Computed values

SnC (space group P63mc), (10-10) surface, 9.2 Å film, hydrogen-capped by HSEsol → ionization energy 5.1 eV
rock-salt CaS (space group Fm-3m), (110) surface, 10.0 Å film by AM05 → ionization energy 4.3 eV
alpha-quartz SiO2, (0001) surface, film thickness 5.5 Å by DFT-PBEsol → ionization energy 8.3 eV; vs experimental value: SiO2 (amorphous): ionisation energy = 9.4 eV
ordered Mg0.5Zn0.5O (space group P3m1), (11-20) surface, film thickness 6.6 Å by DFT-PBE → ionization energy 5.8 eV
Al4Te2SeS, 2D slab by DFT-r2SCAN (remark: doubtful) → ionization energy 5.2 eV
alpha-CuInSe2, (110) surface, film thickness 6.1 Å by DFT-r2SCAN → ionization energy 5.3 eV; vs experimental value: CuInSe2 (I-42d): ionisation energy = 5.65 eV (single crystal, (011) face, photoelectron spectroscopy)
In4Ga2Se5S (space group Cm), 2D slab, number of layers: 1 by PBE+D3(BJ) (remark: doubtful) → ionization energy 6.0 eV
InAl2N3 (space group Cmc21), (110) surface, film thickness 4.9 Å by PBE0@PBE → ionization energy 6.2 eV
ordered Ge0.5Si0.5O2 (space group P-421m), (100) surface, film thickness 8.5 Å by PW91 → ionization energy 8.5 eV
diamond-cubic Ge, (110) surface, 8.1 Å film with H-terminated surfaces by DFT-PBE → ionization energy 4.5 eV
tetragonal HfO2, (100) surface, film thickness 10.8 Å by PW91 → ionization energy 6.0 eV
Li2MgZrO4 (space group I-4m2), (100) surface, film thickness 6.3 Å by DFT-PBEsol → ionization energy 5.1 eV
PbSnOF2 (space group Pmmn), (100) surface, film thickness 8.0 Å by DFT-PBEsol → ionization energy 5.9 eV
ZnSn2O5 (space group Cmcm), (001) surface, film thickness 5.1 Å by revTPSS → ionization energy 6.0 eV
MgO2 (space group R-3m), (11-20) surface, 4.8 Å film by DFT-PBE → ionization energy 4.2 eV
Sn3S2Se4 (space group Cm), 2D slab, number of layers: 1 by DFT (LDA) (remark: doubtful) → ionization energy 6.1 eV